{"compound": "Cu2MgMn3O8", "space_group": "R-3m", "method": "PET-OMat-S (machine-learned potential)", "frequency of the lowest Γ-point optical mode (negative values denote imaginary frequencies) [cm^-1]": -81.54}
{"compound": "Ga5AlP6", "space_group": "No. 156", "system": "(0001) plane strained biaxially by +1%", "method": "PBE", "frequency of the lowest Γ-point optical mode (negative values denote imaginary frequencies) [cm^-1]": 49.17}
{"compound": "boron arsenide (BAs)", "space_group": "No. 194", "system": "(0001) plane strained biaxially by +0.5%", "method": "LDA", "frequency of the lowest Γ-point optical mode (negative values denote imaginary frequencies) [cm^-1]": 22.99}
{"compound": "Pb2ZrSnO6", "space_group": "P4/mmm", "method": "SevenNet-0 (machine-learned potential)", "frequency of the lowest Γ-point optical mode (negative values denote imaginary frequencies) [cm^-1]": -120.4}
{"compound": "CuCd3Zn4O8", "space_group": "No. 8", "method": "MACE-MPA-0 (machine-learned potential)", "frequency of the lowest Γ-point optical mode (negative values denote imaginary frequencies) [cm^-1]": 55.05}
{"compound": "monoclinic indium monoselenide", "method": "PBE+D3(BJ)", "frequency of the lowest Γ-point optical mode (negative values denote imaginary frequencies) [cm^-1]": 50.55}
{"compound": "RuCoAl2", "space_group": "No. 123", "method": "LDA", "frequency of the lowest Γ-point optical mode (negative values denote imaginary frequencies) [cm^-1]": 187.7}
{"compound": "YHf2Zr", "space_group": "Pmm2", "method": "r²SCAN", "frequency of the lowest Γ-point optical mode (negative values denote imaginary frequencies) [cm^-1]": 74.02}
{"compound": "ScInN2", "space_group": "P4/mmm", "system": "+2.4% uniaxial strain along [110]", "method": "PBE", "remark": "doubtful", "frequency of the lowest Γ-point optical mode (negative values denote imaginary frequencies) [cm^-1]": 87.52}
{"compound": "CsHgIBr2", "space_group": "No. 123", "method": "PET-OMAD-S (machine-learned potential)", "frequency of the lowest Γ-point optical mode (negative values denote imaginary frequencies) [cm^-1]": 10.33}
{"compound": "PbSi2C3", "space_group": "No. 156", "system": "under 6 GPa", "method": "PBEsol+D3", "frequency of the lowest Γ-point optical mode (negative values denote imaginary frequencies) [cm^-1]": 103.3}
{"compound": "CaF2", "space_group": "Pmc21", "system": "+2.25% shear strain between [100] and [010]", "method": "PBE", "frequency of the lowest Γ-point optical mode (negative values denote imaginary frequencies) [cm^-1]": 92.59, "average ε∞": 2.240, "experiment": "unstrained CaF2 (Fm-3m): electronic permittivity = 2.02 (295 K, infrared reflectivity)"}
{"compound": "ZrMo3Si4", "space_group": "No. 25", "method": "PET-OMat-S (machine-learned potential)", "remark": "doubtful: it relaxed to a cell whose proportions differ from the given one's by over 8%", "frequency of the lowest Γ-point optical mode (negative values denote imaginary frequencies) [cm^-1]": 64.36}
{"compound": "Ba2SnTiO6", "space_group": "No. 225", "system": "(001) plane strained biaxially by +1%", "method": "rigid-ion Morse (force field)", "frequency of the lowest Γ-point optical mode (negative values denote imaginary frequencies) [cm^-1]": 122.4}
{"compound": "HgMgSeTe", "space_group": "No. 160", "method": "PBEsol", "frequency of the lowest Γ-point optical mode (negative values denote imaginary frequencies) [cm^-1]": 29.75}
{"compound": "HgSnCO", "space_group": "No. 160", "method": "PBE", "frequency of the lowest Γ-point optical mode (negative values denote imaginary frequencies) [cm^-1]": 33.46}
{"compound": "InS", "space_group": "R3m", "system": "on the lattice of InSe", "method": "r2SCAN+rVV10", "frequency of the lowest Γ-point optical mode (negative values denote imaginary frequencies) [cm^-1]": 45.79}
{"compound": "TaVO5", "space_group": "No. 31", "system": "(010) plane strained biaxially by +0.8%", "method": "PET-OMAD-S+D3(BJ) (machine-learned potential)", "frequency of the lowest Γ-point optical mode (negative values denote imaginary frequencies) [cm^-1]": 11.66}
{"compound": "BiSbSTe2", "space_group": "No. 8", "method": "PET-OMAD-S (machine-learned potential)", "frequency of the lowest Γ-point optical mode (negative values denote imaginary frequencies) [cm^-1]": 38.80}
{"compound": "palladium monosilicide (PdSi)", "space_group": "No. 198", "method": "PET-MAD-S 1.6 (machine-learned potential)", "frequency of the lowest Γ-point optical mode (negative values denote imaginary frequencies) [cm^-1]": 90.49}
{"compound": "TiAl", "space_group": "P-6m2", "system": "+3% biaxial strain in the (0001) plane, other dimensions held", "method": "PET-OMat-S (machine-learned potential)", "frequency of the lowest Γ-point optical mode (negative values denote imaginary frequencies) [cm^-1]": 175.4}
{"compound": "HfTaC", "space_group": "No. 160", "method": "SevenNet-0 (machine-learned potential)", "frequency of the lowest Γ-point optical mode (negative values denote imaginary frequencies) [cm^-1]": 122.4}
{"compound": "Pt3NiSi4", "space_group": "No. 6", "method": "PET-OMat-S (machine-learned potential)", "frequency of the lowest Γ-point optical mode (negative values denote imaginary frequencies) [cm^-1]": 41.81}
{"compound": "GeSnS2Se2", "system": "sheet", "method": "PBEsol", "frequency of the lowest Γ-point optical mode (negative values denote imaginary frequencies) [cm^-1]": 75.59}
{"compound": "Ta2VSi6", "space_group": "No. 21", "method": "PET-OMat-S (machine-learned potential)", "frequency of the lowest Γ-point optical mode (negative values denote imaginary frequencies) [cm^-1]": 119.0}
{"compound": "Bi2SeTe2", "space_group": "No. 160", "method": "PET-OMAD-S+D3(BJ) (machine-learned potential)", "frequency of the lowest Γ-point optical mode (negative values denote imaginary frequencies) [cm^-1]": 46.22}
{"compound": "Ba3SSe2", "space_group": "No. 187", "method": "PBE", "frequency of the lowest Γ-point optical mode (negative values denote imaginary frequencies) [cm^-1]": 29.48}
{"compound": "InGaP2", "space_group": "No. 115", "system": "lattice parameters set to InGaAs2 values", "method": "PBEsol", "frequency of the lowest Γ-point optical mode (negative values denote imaginary frequencies) [cm^-1]": 84.74}
{"compound": "MgHfO3", "space_group": "R3c", "method": "PBE", "frequency of the lowest Γ-point optical mode (negative values denote imaginary frequencies) [cm^-1]": 152.7, "average ε∞": 4.048, "polarization-averaged long-wavelength refractive index": 2.012, "optical birefringence (extraordinary minus ordinary)": -0.022}
{"compound": "AsSb3Se2Te4", "space_group": "No. 160", "method": "PET-OMat-S+D3(BJ) (machine-learned potential)", "frequency of the lowest Γ-point optical mode (negative values denote imaginary frequencies) [cm^-1]": 21.76}
{"compound": "SiGe", "space_group": "No. 25", "method": "PET-OMat-S (machine-learned potential)", "frequency of the lowest Γ-point optical mode (negative values denote imaginary frequencies) [cm^-1]": 96.79}
{"compound": "tin monosulfide (SnS)", "system": "2D form", "method": "PBE", "frequency of the lowest Γ-point optical mode (negative values denote imaginary frequencies) [cm^-1]": 55.86}